CaV3O8 (C2/m) by PET-OMat-S (machine-learned potential) => bulk modulus 60 GPa
MnB2SnO6 (R-3), Si substituting for B, 1 in 8 by DFT-HSE06 => theoretical largest E_g near the Fermi energy 1.822 eV, theoretical energy of the lowest unoccupied state relative to the highest occupied state 1.075 eV, total magnetic moment per cell 19 μ_B, highest spin moment of any atom 4.456 μ_B
Ga3InSSe3 (Pm), atomically thin sheet, 1-layer-thick film by rVV10 => electron affinity (EA) 4.6 eV
Mg2RuSn (P63/mmc), neutral Sn-on-Mg antisite, 32-atom cell by DFT-HSE06 (remark: doubtful: the average over energy may be far from the value at the Fermi level itself, and can even change the other way) => density of states N(E) averaged over approximately E_F ± 0.4 eV 0.477 states/eV per atom
FeGe2 (I4/mcm), Sb substituting for Ge, 1 in 16 by r2SCAN+rVV10 => density of states N(E) averaged over approximately E_F ± 0.4 eV 0.413 states/eV per atom, spin polarisation of the electronic states near the Fermi level -5.82 %, total magnetic moment per cell 13.61 μ_B, highest spin moment of any atom 2.006 μ_B
Nb4O5 (P42/nmc), Sb-for-Nb substitution (Sb_Nb), on 1 of 16 sublattice sites by DFT-PBEsol => density of states N(E) averaged over approximately E_F ± 0.4 eV 0.335 states/eV per atom
CuH2K (C2/m), (110) slab, 8.3 Å thick film by DFT (LDA) (remark: doubtful: it includes the strain energy of another functional's geometry) => surface energy per unit area 0.7 J/m²
Ba2BiTaO6 (R-3), Zr substituting for Ba, 1 in 6 by DFT-HSE06 => theoretical largest E_g near the Fermi energy 2.168 eV, theoretical energy of the lowest unoccupied state relative to the highest occupied state 1.586 eV [experiment: Ba2BiTaO6 (R-3): band gap = 3.2 eV (film, 40 nm, optical absorption)]
Cs5F4H (I4/m), (110) slab, 6.7 Å thick film by r2SCAN+D3(BJ)-ATM+SOC => IP 3.3 eV
AuGaMg2Se4 (I-42m), (100) slab, 14.8 Å thick film by DFT-PBEsol => electron affinity (EA) 5.0 eV
Br2CdO2Sn2, N-for-O substitution (N_O) in a sheet, N doping level: 10% by DFT-PBEsol => total magnetic moment per cell 1 μ_B, highest spin moment of any atom 0.243 μ_B
VCo3Ni3 (P63/m) by r2SCAN+rVV10 (remark: doubtful) => theoretical band-gap energy 0.0 eV
LaPPd5 (P4/mmm), Se-for-P substitution (Se_P), on 1 of 4 sublattice sites by r2SCAN+rVV10 => density of states N(E) averaged over approximately E_F ± 0.4 eV 0.361 states/eV per atom
TiSiO4 (P-421m), (001) surface, 5.7 Å film by DFT-r2SCAN => surface energy per unit area 0.7 J/m²
La2MgOY (P4/mmm), neutral Mg-site vacancy (V_Mg), 40 atoms/cell by DFT-HSE06 => density of states N(E) averaged over approximately E_F ± 0.4 eV 0.714 states/eV per atom
Ni2PtZr2 (P4/mbm), Au-for-Pt substitution (Au_Pt), on 1 of 6 sublattice sites by PET-OMat-S (machine-learned potential) => substitution energy E_sub 0.7 eV